Simulation summary

1. ZnAg4Sr in P-6m2: HSE06 shear modulus (VRH average) 25.41 GPa, Hill-averaged Young's modulus 66.63 GPa, elastic stiffness coefficient c11 88.18 GPa, elastic stiffness coefficient c12 36.97 GPa, elastic stiffness coefficient c13 42.06 GPa, elastic stiffness coefficient c33 115.8 GPa
2. MnN in I4/mmm, biaxial ε_∥ = -1%, (001) plane: PBEsol unit cell dimension a 2.875 Å, unit-cell parameter c 4.063 Å, theoretical density 6.819 g/cm3, mean distance to the closest neighbouring atom 2.032 Å, d_min(N–first shell) 2.032 Å, d_max from N to its first coordination shell 2.033 Å [expt.: unstrained MnN (I4/mmm): a = 2.994, c = 4.175 Å (synchrotron powder X-ray diffraction)]
3. Sc4CSeS2 in P-1: PBEsol aggregate shear-wave velocity V_S 4.311 km/s, elastic-constant Debye temperature T_D 557.2 K
4. ordered CoS0.5Se0.5 in I-42d: PBEsol formation energy -0.3 eV/atom
5. C16H48Ge4Ga2P2 in P-1: HSE06+D3 theoretical density 1.679 g/cm3, mean distance to the closest neighbouring atom 1.196 Å, unit cell dimension a 9.050 Å, b lattice parameter 9.376 Å, unit-cell parameter c 9.614 Å, average distance from the Ga site to its 2 nearest neighbors 1.979 Å
6. ordered MgS0.25Se0.5Te0.25 in I-42m: optB88-vdW (remark: doubtful: it includes the strain energy of another functional's geometry) formation energy -1.3 eV/atom
7. L10 PtNi in P4/mmm: PBEsol V/N 13 Å^3/atom
8. PbO2 in I4_1/amd: r²SCAN unit cell dimension a 4.228 Å, unit-cell parameter c 10.75 Å, theoretical density 8.271 g/cm3, mean distance to the closest neighbouring atom 2.171 Å, d_min(O–first shell) 2.171 Å, d_max from O to its first coordination shell 2.176 Å [expt.: PbO2 (plattnerite, P42/mnm): density = 9.375 g/cm³ (given as specific gravity)]
9. PoSe3 in Im-3m, biaxial ε_∥ = +0.75%, (001) plane: HSE06 electronic density of states near the Fermi level (within about 0.2 eV) 0.562 states/eV per atom, mean carrier speed at the Fermi energy 12.67 10⁵ m/s
10. ReVTe4 in Cm, at 4 GPa: r2SCAN+rVV10 electronic density of states near the Fermi level (within about 0.2 eV) 0.414 states/eV per atom
11. LaSr3Se4 in Cmmm: MS-B86bl computed energy gap 0.0 eV
12. Sn2Mn2LaN in Cmmm: PET-OMat-S (machine-learned potential) shear modulus (VRH average) 37.01 GPa, Hill-averaged Young's modulus 95.82 GPa, highest Γ-point phonon frequency of the simulation cell 383.9 1/cm, VRH Poisson's ratio 0.294, longitudinal wave speed c_L in a polycrystal 4.158 km/s, aggregate shear-wave velocity V_S 2.244 km/s
13. CH3SiNO in Pnma, at 2 GPa: HSE06+D3(BJ) computed direct band gap 7.052 eV
14. As3TeS2 in P-3m1: r2SCAN+D3(BJ) theoretical density 5.053 g/cm3, mean distance to the closest neighbouring atom 2.611 Å, unit cell dimension a 3.730 Å, unit-cell parameter c 22.71 Å, As-site bond distance averaged over the first neighbor shell 2.633 Å
15. C18H10Se4 in P-1, lattice fixed to that of C18H10Te4: HSE06+D3(BJ) computed energy gap 0.9 eV
16. CoAu2SnIn in P3m1: PBEsol theoretical density 12.17 g/cm3, mean distance to the closest neighbouring atom 2.662 Å, unit cell dimension a 4.463 Å, unit-cell parameter c 5.431 Å, average distance from the Sn site to its 8 nearest neighbors 2.878 Å
17. Pt2Ni7 in P-31m: MACE-MPA-0 (machine-learned potential) bulk modulus B 214 GPa
18. hexagonal Y2O3 in P-3m1: r²SCAN V/N 14 Å^3/atom [expt.: Y2O3 (Ia-3): volume = 14.89 Å³/atom (diffraction)]
19. In3S4 in P-43m: r²SCAN electronic density of states near the Fermi level (within about 0.2 eV) 0.333 states/eV per atom, E − E(Fd-3m) 67.87 meV atom⁻¹
20. A15 IrNb3: SOGGA electronic density of states near the Fermi level (within about 0.2 eV) 0.659 states/eV per atom, shear modulus (VRH average) 113.8 GPa, Hill-averaged Young's modulus 295.7 GPa, elastic stiffness coefficient c11 467.0 GPa, elastic stiffness coefficient c12 135.8 GPa, elastic stiffness coefficient c44 88.11 GPa
21. La2MnCo3P4 in P-4m2: HISS computed energy gap 0.0 eV
22. Ir2Nb3Hf3 in Pmm2: PBEsol elastic-constant Debye temperature T_D 297.1 K
23. Cd2Cu2Ba2Te5 in P1, at 1 GPa: r²SCAN V/N 31 Å^3/atom
24. La2HoO4Cl in P4/mmm: r²SCAN hole effective mass (harmonic mean over directions) 1.545 m0, max. atomic spin moment m_s 3.893 μ_B
25. W2HfO8 in P-3m1, biaxial ε_∥ = -1%, (0001) plane: LDA computed direct band gap 3.478 eV
26. W2MnMgO8 in P2, parallel spins: r²SCAN (remark: doubtful: the cell isn't fully relaxed) net magnetization 0.4 μB per atom
27. HgAgSI in Pmma, biaxial ε_∥ = +1.6%, (001) plane: SCAN V/N 30 Å^3/atom [expt.: unstrained HgAgSI (Pmma): volume = 29.06 Å³/atom (diffraction)]
28. Sn2As2Se5 in P3m1: r2SCAN+rVV10 theoretical density 5.826 g/cm3, mean distance to the closest neighbouring atom 2.747 Å
29. Li2RbSbCl6 in R-3: SevenNet-l3i5 (machine-learned potential) shear modulus (VRH average) 6.44 GPa, Hill-averaged Young's modulus 16.66 GPa, elastic stiffness coefficient c11 28.20 GPa, elastic stiffness coefficient c12 10.25 GPa, elastic stiffness coefficient c13 7.15 GPa, elastic stiffness coefficient c33 19.08 GPa
30. W3S4Se2 in P3m1: rev-vdW-DF2 formation energy -0.8 eV/atom
31. HfIn2Br2I4 in C2/m, biaxial ε_∥ = -3%, (100) plane: r²SCAN computed energy gap 2.1 eV
32. AlB4N5 in Imm2: mTASK (remark: doubtful) hole effective mass (harmonic mean over directions) 0.661 m0